At the GGA-PBEsol level, ordered Mg0.75Cd0.25F2 (Cmmm) (under biaxial strain of +3% in the (100) plane) shows a calculated band gap of 4.7 eV.
At the LMBJ level, Cu2HfS2Se (C2/m) shows a calculated band gap of 1.1 eV.
According to GGA-PBEsol, BiGa2FeO6 (R3) (remark: not the ground state; doubtful: two programs disagree under PBEsol) has a calculated band gap of 0.7 eV.
According to DD-PBE0, Mg3P2 (C2/m) (-2.4% biaxial strain in the (001) plane, other dimensions held) has a calculated band gap of 2.0 eV. Experimentally, unstrained Mg3P2 (Ia-3) has a band gap of 1.6 eV (approximate value).
At the HSE12 level, Pb3HgTe4 (R-3m) shows a calculated band gap of 0.5 eV.
At the r²SCANh level, cinnabar (HgS) (under biaxial strain of +1.5% in the (11-20) plane) shows a calculated band gap of 2.6 eV. Experimentally, unstrained HgS (red HgS, P3121) has a band gap of 2.1 eV.
At the r²SCAN level, MgBe2Zn3Te6 (P3m1) shows a calculated band gap of 2.2 eV.
At the BLYP level, HfMnIr (Imma) shows a calculated band gap of 0.0 eV.
According to HSE06+D3, C38H52N2Te2 (P-1) has a calculated band gap of 2.2 eV.
At the LC-ωPBE level, Ga2Al4As5P (P3m1) shows a calculated band gap of 6.4 eV.
According to LDA, AsOF (P2_1) has a calculated band gap of 3.4 eV.
At the HSE level, Ge2Si7C (Imm2) (+1.5% shear strain between [010] and [100]) shows a calculated band gap of 0.5 eV.
According to HSE, Sr2Mn4Si3Ge (Amm2) (at 4 gigapascals) has a calculated band gap of 0.0 eV.
According to MN12-SX, TeAs2 (P-3m1) (at 1 GPa) has a calculated band gap of 0.0 eV.
At the PBEsol+DMFT level, FeInO4 (I4_1md) shows a calculated band gap of 1.1 eV.
According to DD-r²SCANH, SrTaAsO6 (P312) has a calculated band gap of 5.6 eV.
At the LDA level, MnCu14Sn (P4/mmm) shows a calculated band gap of 0.0 eV.
At the HSE level, Ca2NiN2 (C2/m) (uniaxial strain ε = +0.5% along [010]) (remark: doubtful) shows a calculated band gap of 0.7 eV.
At the vdW-DF-cx level, TeAsBr (C2/m) shows a calculated band gap of 0.3 eV.
According to r²SCAN+D3(BJ), Hf2NbSe2Te4 (P3m1) (under biaxial strain of +1.5% in the (0001) plane) has a calculated band gap of 0.0 eV.
At the HSE level, LaYSn2Sb2O12 (P31m) (under biaxial strain of +1.5% in the (0001) plane) shows a calculated band gap of 3.3 eV.
According to r²SCAN+SOC, ZnPo (F-43m) has a calculated band gap of 0.0 eV.
At the DD-r²SCANH level, SrZrTeO6 (P312) (at 6 gigapascals) shows a calculated band gap of 6.1 eV.
According to GGA-PBEsol, SrZnO2 (R-3m) has a calculated band gap of 2.3 eV. Experiment gives SrZnO2 (Pnma) a band gap of 3.95 eV (nanostructure, optical absorption edge).
At the HSE level, WGe (P4/nmm) shows a calculated band gap of 0.0 eV.
At the r²SCAN level, Li2MnGeSe4 (I-42m) (spins parallel) shows a calculated band gap of 1.4 eV.
At the SCAN+rVV10 level, Co3Pt5 (P4/mmm) shows a calculated band gap of 0.0 eV.
According to RS-DDH, CH8N4O4Te (P-1) (under biaxial strain of +2% in the (100) plane) has a calculated band gap of 6.1 eV.
According to HSE, Ru2PdNiSiGe3 (Cm) has a calculated band gap of 0.0 eV.
According to HSE, Eu (P6_3/mmc) has a calculated band gap of 0.0 eV. As measured, Eu (phase not stated) has a band gap of 0 eV (metallic, no gap).
At the HISS level, HfTiNb2Se2Te6 (P1) shows a calculated band gap of 0.0 eV.
At the GGA-PBEsol level, Pb2TaNbO7 (Amm2) shows a calculated band gap of 2.1 eV.